First-principles data

formula, space group, system, method, remark, result, expt.
Hg4CdTe5, No. 119, under biaxial strain of -0.75% in the (100) plane, DFT-PBE, -, c-axis lattice parameter 32.80 angstrom; ρ 7.072 g cm⁻³; mean NN distance 2.868 angstrom; shortest Cd–neighbor distance in the first coordination shell 2.860 angstrom; largest Cd–ligand distance in the first coordination shell 2.867 angstrom; out-of-plane strain normal to (100) 0.650 %, -
cubic perovskite lead(II) titanate, -, -, TASK, doubtful, conduction-band effective mass 0.78 mₑ, -
rubidium hydride (RbH), No. 194, -, PET-MAD-S 1.6 (machine-learned potential), without LO-TO splitting, highest Γ-point phonon frequency 538 1/cm, -
In5P4As, R3m, -, LAK, -, V/N 27 Å³/atom, -
YH3O3, No. 173, -, DFT-PBE, doubtful, calculated Eg 3.8 eV, -
Al10TaNb, No. 148, -, PET-OMAD-S (machine-learned potential), -, shear modulus (VRH average) 81.63 GPa; Young's modulus E in the Hill approximation 193.7 GPa; elastic stiffness constant C11 183.0 GPa; elastic stiffness constant C12 37.96 GPa; elastic stiffness constant C13 65.79 GPa; elastic stiffness constant C33 237.5 GPa, -
Ni5Lu, No. 191, -, LDA (VWN), -, magnetic moment 0.2 μ_B/atom, -
TiMoN2, P3m1, -3% biaxial strain in the (10-10) plane, WC, -, calculated Eg 0.0 eV, -
WIrO5, No. 38, -, DFT-PBE, -, largest W–ligand distance in the first coordination shell 2.052 angstrom, -
AlGa2InO6, No. 146, -, PBE0@PBE, -, calculated Eg^dir 5.257 eV, -
iron monosilicide (FeSi), No. 194, starting from the wurtzite structure, DFT-PBE, doubtful: it includes the strain energy of another functional's geometry, ΔEf 0.3 eV atom⁻¹, FeSi (P213): formation enthalpy -19 kcal/mol (298 K)
CdKSb, No. 186, -, PET-OMat-S (machine-learned potential), -, ΔEf -0.3 eV atom⁻¹, -
cubic perovskite lead metastannate, -, starting from the Pm-3m structure, DFT (LDA), -, calculated Eg^dir 2.356 eV, "PbSnO3 (Fd-3m): band gap 2.8 eV (powder, UV-vis diffuse reflectance)"
Al2InSc2N5, No. 160, "R3m-ordered, unlike-pair fraction 25%", PET-OMat-S (machine-learned potential), -, V/N 11 Å³/atom, -
Sn4S7Se, No. 156, -, PBE+D3(BJ), -, directional harmonic mean hole mass ⟨1/mh*⟩⁻¹ 0.527 mₑ, -
antiperovskite InLa3N, -, -, DFT-PBEsol, doubtful: it includes the strain energy of another functional's geometry, ΔEf -0.9 eV atom⁻¹, -